In the lab, unstrained BaS (Fm-3m) shows a volume of 32.58 Å³/atom (diffraction). At the DFT (PBEsol) level, rock-salt BaS (Fm-3m) (-0.8% biaxial strain in the (110) plane) shows a volume of 31.6 Å3/atom.
According to DFT (PBEsol), CuRu3 (P4/mmm) has a Debye temperature (elastic) of 487.2 K.
At the AM05 level, Nb shows a DOS near EF (about ±0.4 eV) of 1.341 states/eV per atom.
In experiments on Mg2Sn (Fm-3m), the highest zone-centre phonon is 221 cm⁻¹ (antifluorite, ceramic, 300 K, Raman spectroscopy). At the DFT (PBEsol) level, antifluorite Mg2Sn (Fm-3m) (remark: without LO-TO splitting) shows a highest optical phonon frequency at Γ of 217 cm⁻¹.
According to DFT (PBEsol), trigonal TiCu (#156) (remark: doubtful) has a lattice parameter c of 8.546 Å.
At the DFT (PBEsol) level, wurtzite CdS (P63mc) (at 2 GPa) shows a volume strain εV of -2.989 %.
At the Tersoff (force field) level, zinc blende ZnO (-1.5% uniaxial strain along [111]) shows an energy relative to the unstrained structure of 1.224 meV/atom and a uniaxial stress (+ tensile, − compressive) of -2.206 GPa.
According to CHGNet 0.3.0 (machine-learned potential), rock-salt ZrN (Fm-3m) (-3% biaxial strain in the (001) plane, other dimensions held) (remark: without LO-TO splitting) has a highest optical phonon frequency at Γ of 314 cm⁻¹.